{"compound": "cubic Cl₂Sr", "method": "DFT-PBE", "lowest optical phonon frequency at Γ (imaginary shown as negative) [1/cm]": 126.3, "mean clamped-ion dielectric constant": 2.880, "measured": "electronic permittivity 2.7 (fluorite, 80 K)"}
{"compound": "AlTi", "space_group": "R3̄m", "method": "PET-OMat-S (machine-learned potential)", "formation energy from the elements [eV per atom]": -0.21, "measured": "AlTi (P4/mmm): formation enthalpy -72.8 kJ/mol (298 K)"}
{"compound": "gamma-Ca₂O₄Si", "space_group": "Pnma", "system": "(010) in-plane biaxial strain of -1.2%", "method": "PET-MAD-S 1.6 (machine-learned potential)", "strain energy [meV atom⁻¹]": 2.087, "average in-plane stress (tensile positive) [GPa]": -2.020}
{"compound": "wurtzite BP", "method": "DFT-PBEsol", "Debye temperature ΘD from the average sound velocity [K]": 1067, "measured": "BP (F-43m): Debye temperature 982 K"}
{"compound": "Re₂S₃Te", "space_group": "P3m1", "method": "PBE+D3(BJ)", "electronic DOS in a window of about ±0.2 eV centered on the Fermi energy [states/eV per atom]": 0.685, "spin polarization around the Fermi energy [%]": 19.58, "largest on-site spin moment [Bohr magnetons]": 0.470}
{"compound": "L12 NbZn₃", "space_group": "Pm3̄m", "method": "rSCAN", "electronic DOS in a window of about ±0.2 eV centered on the Fermi energy [states/eV per atom]": 0.342, "mean carrier speed at the Fermi energy [10⁵ m/s]": 5.553}
{"compound": "La2Hg", "space_group": "P63/mmc", "method": "DFT (r2SCAN)", "mass density [g/cm^3]": 8.391, "average distance from each atom to its closest neighbor [Å]": 3.317, "lattice constant a [Å]": 5.459, "c [Å]": 7.336, "mean distance between the mercury site and the 11 closest atoms [Å]": 3.516}
{"compound": "AsLa", "space_group": "Fm3̄m", "system": "lattice fixed to that of LaP", "method": "DFT-PBEsol", "remark": "without LO-TO splitting", "maximum zone-center phonon frequency (no LO-TO splitting) [1/cm]": 149}
{"compound": "WC-type MoP", "method": "SevenNet-l3i5 (machine-learned potential)", "remark": "without LO-TO splitting", "maximum zone-center phonon frequency (no LO-TO splitting) [1/cm]": 370, "measured": "highest zone-centre phonon 409 cm⁻¹ (single crystal, Raman at room temperature)"}
{"compound": "O₈Si₃Sn", "space_group": "C2", "system": "(001) in-plane biaxial strain of -1.2%", "method": "DFT-PBEsol", "longest Sn–X distance (X = first-shell neighbor) [Å]": 1.950, "lattice strain Δd/d0 of the (001) planes [%]": 0.005}
{"compound": "As₇Ga₃In₄", "space_group": "R3m", "system": "(0001) in-plane biaxial strain of -1%", "method": "DFT-PBEsol", "strain energy [meV atom⁻¹]": 1.942, "average in-plane stress (tensile positive) [GPa]": -1.257}
{"compound": "Al₄Mn", "space_group": "Im3̄m", "method": "DFT-PBE", "remark": "doubtful", "electronic DOS in a window of about ±0.4 eV centered on the Fermi energy [states/eV per atom]": 0.443}